Simulation summary

Ac3ScO6 (space group P21/c) by G0W0 with spin-orbit coupling -> calculated band gap 5.64 eV
LaPS4 (space group P21/c) by r2SCAN+rVV10 -> change of the mean refractive index with pressure 23.25 10⁻³ per GPa, largest stress-optic coefficient 27.89 per TPa, largest acousto-optic figure of merit for longitudinal sound 53.87 10⁻¹⁵ s³/kg, largest Brillouin figure n⁷p²/ρv 1126 10⁻⁹ m² s/kg
RbBr2 (space group C2/m) by DD-r2SCANH with spin-orbit coupling -> excess of the least direct gap over the band gap by DD-r2SCANH 0.05 eV
ThSe (space group Fm-3m) by GGA-PBEsol -> volume 25.3 Å³/atom [expt.: volume = 25.19 Å³/atom (diffraction)]